Computed values

orthorhombic TiPtSi (Pnma) was studied in r2SCAN, where its volume per atom equals 14.8 A^3/atom. Tl2VF4 (I4/mmm) was studied in HSE06, where its calculated electronic band gap equals 1.52 eV. Sc4Bi3Se (Cmmm) was studied in r2SCAN+rVV10, where its E_form equals -1.07 eV atom⁻¹. Experiment gives CuGaS2 (I-42d) a thermal conductivity of 9.3 W/(m K) (295 K). chalcopyrite CuGaS2 (I-42d) was studied in Boltzmann equation in the hybrid HSE06, where its lattice thermal conductivity anisotropy ratio κ_max/κ_min at 300 K (BTE, HSE06) equals 1.12, its HSE06 Boltzmann-transport lattice thermal conductivity κl along the poorest-conducting direction at 300 K equals 9.05 W/m-K, its average fractional linewidth Γ/ω at T = 300 K from the HSE06 phonon BTE equals 3.25 % and its directionally averaged HSE06 κL at 300 K equals 9.41 W/m-K.